How well do first-principles methods describe B2 MgAg?

### C44
| source | value | notes |
|---|---|---|
| revTPSS | 56.9 GPa | calculated |
| MS2 | 56.3 GPa | calculated |
| PBEsol | 56.05 GPa | calculated |
| r²SCAN+D3 | 59.6 GPa | calculated |
| PET-OMAD-S (machine-learned potential) | 51.66 GPa | calculated |
| rVV10 | 45.7 GPa | calculated |
| HSE06 | 50.8 GPa | calculated |
| PBE | 48.91 GPa | calculated |
| AM05 | 55.3 GPa | calculated |
| revPBE | 45.5 GPa | calculated |
| PBE+D2 | 48.22 GPa | calculated |
| PBEsol+D3(BJ) | 66.41 GPa | calculated |
| r2SCAN | 55.01 GPa | calculated |
| LDA | 60.6 GPa | calculated |
| lab | 48 GPa | B2, single crystal, 298 K |
| lab | 47.55 GPa | beta', single crystal, 300 K |
| lab | 47.5 GPa | at 300 K, by ultrasonic pulse-echo, on a single crystal |

### C11
| source | value | notes |
|---|---|---|
| HSE06+D3 | 100 GPa | calculated |
| rev-vdW-DF2 | 85.5 GPa | calculated |
| r²SCANh | 85.6 GPa | calculated |
| PET-OMat-S (machine-learned potential) | 79.41 GPa | calculated |
| BEEF-vdW | 75 GPa | calculated |
| PBEsol | 90.94 GPa | calculated |
| PBE | 81.19 GPa | calculated |
| vdW-DF3-opt2 | 86.7 GPa | calculated |
| r²SCAN+rVV10 | 93.6 GPa | calculated |
| r2SCAN | 89.8 GPa | calculated |
| LDA | 101 GPa | calculated |
| SevenNet-0 (machine-learned potential) | 62.84 GPa | calculated |
| LAK | 74.1 GPa | calculated |
| HSE06 | 81.6 GPa | calculated |
| lab | 83.8 GPa | single crystal, 300 K, ultrasonic pulse-echo |

### Volume
| source | value | notes |
|---|---|---|
| LDA | 16.96 Å³/atom | calculated |
| HSE06 | 18.45 Å³/atom | calculated |
| vdW-DF2 | 19.77 Å³/atom | calculated |
| PBE | 18.52 Å³/atom | calculated |
| SCAN | 17.52 Å³/atom | calculated |
| PET-OMAD-S (machine-learned potential) | 17.65 Å³/atom | calculated |
| PBEsol | 17.69 Å³/atom | calculated |
| MACE-MPA-0 (machine-learned potential) | 18.5 Å³/atom | calculated |
| HSE06+D3 | 17.07 Å³/atom | calculated |
| PBE0 | 18.44 Å³/atom | calculated |
| LAK | 19.09 Å³/atom | calculated |
| vdW-DF-C09 | 17.8 Å³/atom | calculated |
| r2SCAN | 17.97 Å³/atom | calculated |
| EAM (force field) | 19.67 Å³/atom | calculated |
| lab | 18.00 Å³/atom | diffraction |

### Lattice constant a
| source | value | notes |
|---|---|---|
| PBEsol | 3.283 Å | calculated |
| PBE0 | 3.329 Å | calculated |
| LDA | 3.235 Å | calculated |
| r2SCAN | 3.299 Å | calculated |
| r²SCAN0 | 3.308 Å | calculated |
| HSE06+D3 | 3.244 Å | calculated |
| PBE+D3 | 3.269 Å | calculated |
| PBE | 3.333 Å | calculated |
| LAK | 3.371 Å | calculated |
| vdW-DF-cx | 3.296 Å | calculated |
| RPBE | 3.381 Å | calculated |
| r²SCANh | 3.304 Å | calculated |
| B3LYP | 3.359 Å | calculated |
| optB88-vdW | 3.316 Å | calculated |
| lab | 3.305 Å | CsCl type (B2) |
| lab | 3.28 Å | diffraction |
| lab | 3.302 Å | diffraction |

### Formation energy
| source | value | notes |
|---|---|---|
| LDA | -0.276 eV/atom | calculated |
| r²SCAN+rVV10 | -0.195 eV/atom | calculated |
| SevenNet-l3i5 (machine-learned potential) | -0.238 eV/atom | calculated |
| PBE | -0.252 eV/atom | calculated |
| BEEF-vdW | -0.222 eV/atom | calculated |
| PBE+D3(BJ) | -0.232 eV/atom | calculated |
| optB86b-vdW | -0.244 eV/atom | calculated |
| SCAN | -0.284 eV/atom | calculated |
| HSE06 | -0.234 eV/atom | calculated |
| r2SCAN | -0.211 eV/atom | calculated |
| PBEsol | -0.253 eV/atom | calculated |
| PET-MAD-S 1.6 (machine-learned potential) | -0.22 eV/atom | calculated |
| LAK | -0.104 eV/atom | calculated |
| PBE0 | -0.232 eV/atom | calculated |
| lab | -37.6 kJ/mol, or -0.195 eV/atom | formation enthalpy, B2 |
| lab | -36.9 kJ/mol, or -0.191 eV per atom | formation enthalpy, at 273 K, by solution calorimetry |
| lab | -37 kJ/mol, or -0.19 eV/atom | formation enthalpy |

### Bulk modulus
| source | value | notes |
|---|---|---|
| revPBE+D3 | 78.3 GPa | calculated |
| rVV10 | 65.8 GPa | calculated |
| r2SCAN | 71 GPa | calculated |
| PET-OMat, Reuss's bound at 300 K, on a structure that the potential relaxed and DFT didn't | 57.3 GPa | calculated |
| LDA | 82.3 GPa | calculated |
| PBE+D2 | 68.94 GPa | calculated |
| PBEsol | 73.09 GPa | calculated |
| HSE06 | 63.8 GPa | calculated |
| vdW-DF3-opt2 | 69.3 GPa | calculated |
| SCAN | 77.87 GPa | calculated |
| PBE0 | 64.4 GPa | calculated |
| vdW-DF-cx | 70.4 GPa | calculated |
| r²SCAN+D3 | 76.3 GPa | calculated |
| PET-OMAD, Reuss's bound at 300 K, on a structure that the potential relaxed and DFT didn't | 60.8 GPa | calculated |
| lab | 66 GPa | - |